Computed values

TiIrCoPt [F$\bar{4}$3m] | PBEsol | minimum optical phonon frequency ω$_{min}$ at the Γ point (imaginary modes negative): 75.75 cm^-1
Pd$_{5}$Mn$_{2}$Sb [I4/mmm] | PBEsol (remark: not the ground state) | transverse wave speed c$_{T}$ in a polycrystalline solid: 2.263 km/s | Debye temperature Θ$_{D}$ from the average sound velocity: 306.9 K
In$_{3}$PAsSb [P3m1] | r2SCAN | E$_{f}$: -0.29 eV per atom
monoclinic copper germanium sulphide [Cc], biaxially strained by -3% in the (100) plane | HSE06 | a: 6.549 Å | b: 10.99 Å | unit-cell parameter c: 6.242 Å | volumetric mass density: 4.595 g cm⁻³ | mean nearest-neighbour distance: 2.221 Å | shortest Ge nearest-neighbour distance: 2.169 Å; vs measured: Cu2GeS3 (Cc): a = 5.3 Å (on the paper's own axes); unstrained Cu2GeS3 (Cc): density = 4.36 g/cm³
Pb$_{3}$HfTi$_{2}$O$_{9}$ [Pm] | LDA (remark: doubtful) | hole effective mass m$_{h}$* harmonically averaged over directions: 0.506 m_e
bcc molybdenum, biaxially strained by -1.5% in the (111) plane | TPSS | calculated band gap: 0.00 eV; vs measured: unstrained Mo (Im-3m): band gap = 0 eV (a metal, no gap)
Y2Ir6Al [C2/m], on the lattice of Y2Pt6Al | r2SCAN | electronic DOS in a window of about ±0.2 eV centered on the Fermi energy: 0.700 states/eV per atom
BaLuCuCoO$_{5}$ [P4mm] | PBEsol | magnetic moment per atom: 0.02 μ_B/atom